Calculated properties

[DFT-r2SCAN] orthorhombic AlBO3 (space group Pbca): total magnetic moment per atom = 0.00 Bohr magnetons per atom
[r2SCAN+U] monoclinic manganese vanadium oxide (MnV3O5) (space group P21/m): heat of formation = -2.31 eV/atom
[DFT-r2SCAN] tetragonal intermetallic RuRh2Pt (space group I-4m2): total magnetic moment per atom = 0.00 Bohr magnetons per atom
[PBE0] LuScF6 (space group Fm-3m): total magnetic moment per atom = 0.00 Bohr magnetons per atom
[DFT-r2SCAN] Mo2P3 (space group P-6m2): volume per atom = 15.5 Å³ per atom
[DFT-HSE06] triclinic CuSiB6S2 (space group P-1): theoretical band gap = 1.66 eV
[DFT-r2SCAN] cubic gadolinium lead nitride (Gd3PbN) (space group Pm-3m): maximum local moment m_max = 7.01 μB, magnetization = 0.00 T, magnitude of the spin polarisation of the Fermi-level density of states = 0.0 %, E(lowest non-FM order) − E(FM) = -1 meV per magnetic atom
[DD-r2SCANH with spin-orbit coupling] Ba2Be2HfO6 (space group Immm): theoretical band gap = 7.16 eV
[r2SCAN linear response, Monte Carlo] CrSiO3 (space group Pmma), transition: Néel: Néel point calculated by the linear-response method = 102 K
[DFT-r2SCAN] triclinic B2O3 (space group P1): volume per atom = 7.4 Å³ per atom; vs measured: B2O3 (P3121): volume = 9.05 Å³/atom (diffraction)
[r2SCANh] tetragonal copper cadmium gallium selenide (CuCd2GaSe4) (space group I-42m): theoretical lowest direct bandgap = 1.23 eV, calculated density = 5.58 g/cm^3, decomposition energy (negative if stable) = 21 meV atom⁻¹
[DFT-r2SCAN] orthorhombic cerium copper silicide (CeCuSi2) (space group Cmcm): total magnetic moment per atom = 0.00 Bohr magnetons per atom